{"compound": "C2N2S", "space_group": "Pbca", "method": "r²SCAN+D3(BJ)", "unit-cell edge length a [Å]": 6.563, "b lattice parameter [Å]": 12.25, "c-axis lattice parameter [Å]": 8.427, "mass density [g/cm³]": 1.649, "average nearest-neighbor distance [Å]": 1.264, "experiment": "a = 6.87, b = 12.84, c = 8.56 Å (diffraction, on the paper's own axes)"}